First-principles data

When chalcostibite CuSbS2 (Pnma) is calculated with revPBE+D3, the volume is 19.6 Å³/atom. When it is measured, the volume is 20.70 Å³/atom (diffraction). When lillianite (Pb3Bi2S6) is calculated with revPBE (remark: it relaxed far from the starting structure), the volume is 27.7 Å³/atom. In the lab, it shows a volume of 25.89 Å³/atom (diffraction). When orthorhombic Ba2SiO4 (Pnma, orthorhombic) is calculated with RPBE, the volume is 17.1 Å³/atom. When Ba2SiO4 (Pnma) is measured, the volume is 15.84 Å³/atom (diffraction). When B2 RhGa is calculated with PBE0, the volume is 13.5 Å³/atom. Experimentally, RhGa (Pm-3m) has a volume of 13.55 Å³/atom (diffraction). We ran BLYP on Ba2GaSe4 (P21/c) and found that its volume is 34.0 Å³/atom. When alpha-Li3N is calculated with MACE-MPA-0 (a learned potential that was trained on PBE), at its own relaxed structure and not DFT's, the volume is 10.9 Å³/atom. When Li3N (P6/mmm) is measured, the volume is 11.36 Å³/atom (diffraction). We ran PBE on C40 CrSi2 (P6222, hexagonal) and found that its volume is 11.9 Å³/atom. As measured, CrSi2 (P6222) has a volume of 12.02 Å³/atom (diffraction). We ran vdW-DF2 on CdI2-type MgI2 (P-3m1) and found that its volume is 37.8 Å³/atom. Experimentally, it has a volume of 34.18 Å³/atom (150 K, diffraction). We ran PBE+U on BaCoF4 (Cmc21, orthorhombic) and found that its volume is 15.7 Å³/atom. When it is measured, the volume is 15.11 Å³/atom (296 K, diffraction). We ran HSE06 on pyrite-type RhSe2 and found that its volume is 18.2 Å³/atom. As measured, it has a volume of 17.84 Å³/atom (diffraction). When B20 RuGe is calculated with revPBE+D3, the volume is 13.9 Å³/atom. When Ba3Dy2P4S16 (Pbcn, orthorhombic) is calculated with PBE+D3, the volume is 24.2 Å³/atom. When it is measured, the volume is 24.72 Å³/atom (293 K, diffraction). When cubic SrTiO3 is calculated with r2SCAN, the volume is 11.9 Å³/atom. As measured, it has a volume of 11.85 Å³/atom (diffraction). When Zr5Ge3 (P63/mcm) is calculated with LAK, the volume is 20.6 Å³/atom. We ran SCAN on olivine-type BeAl2O4 and found that its volume is 8.1 Å³/atom. Experimentally, it has a volume of 8.16 Å³/atom (diffraction). We ran r²SCAN+U+rVV10 on CdCl2-type NiI2 (R-3m) and found that its volume is 29.9 Å³/atom. When L12 ScPt3 (Pm-3m) is calculated with vdW-DF3-opt2, the volume is 15.7 Å³/atom. Measurements on it find a volume of 15.45 Å³/atom (diffraction). We ran r2SCAN on Pb5Ge3O11 (P3, trigonal) and found that its volume is 17.2 Å³/atom. Experimentally, it has a volume of 16.95 Å³/atom (298 K, diffraction). We ran rVV10 on Ni2NbAl (Fm-3m) and found that its volume is 13.7 Å³/atom. When Bi2O2Se (I4/mmm, tetragonal) is calculated with PBE, the volume is 19.1 Å³/atom. Measurements on Bi2O2Se (I4/mmm) find a volume of 18.49 Å³/atom (diffraction). We ran r2SCAN on InSb2Se4Br (C2/m) and found that its volume is 28.8 Å³/atom. When it is measured, the volume is 27.35 Å³/atom (293 K, diffraction). When CaZn2N2 (P-3m1, trigonal) is calculated with r2SCAN, the volume is 12.3 Å³/atom. We ran AM05 on BaSn5 (P6/mmm, hexagonal) and found that its volume is 29.1 Å³/atom. We ran PBE0 on BaSm2ZnO5 (Pnma, orthorhombic) and found that its volume is 14.6 Å³/atom. When BaSm2ZnO5 (Pnma) is measured, the volume is 14.59 Å³/atom (diffraction). When monoclinic NaSbS2 is calculated with optB86b-vdW, the volume is 23.6 Å³/atom. Experiment gives NaSbS2 (P-1) a volume of 23.95 Å³/atom (diffraction). When TeCl4 (C2/c) is calculated with r²SCANh, the volume is 32.2 Å³/atom. As measured, it has a volume of 30.23 Å³/atom (diffraction). We ran optB88-vdW on SrMgF4 (P21, monoclinic) and found that its volume is 13.4 Å³/atom. In experiments on it, the volume is 13.20 Å³/atom (150 K, diffraction). When Tl2CdSnSe4 (I-42m, tetragonal) is calculated with B3LYP, the volume is 32.1 Å³/atom. When zinc-blende ZnSe (F-43m, cubic) is calculated with PBE, the volume is 23.6 Å³/atom. Measurements on it find a volume of 22.76 Å³/atom (diffraction). When garnet-type Co3Al2Si3O12 is calculated with LDA, the volume is 9.0 Å³/atom. Experimentally, it has a volume of 9.41 Å³/atom (diffraction). When SrAuSi3 (I4mm, tetragonal) is calculated with vdW-DF2, the volume is 21.6 Å³/atom. When K3B6O10Cl (R3m) is calculated with optB86b-vdW, the volume is 13.0 Å³/atom. Experiment gives it a volume of 12.91 Å³/atom (293 K, diffraction).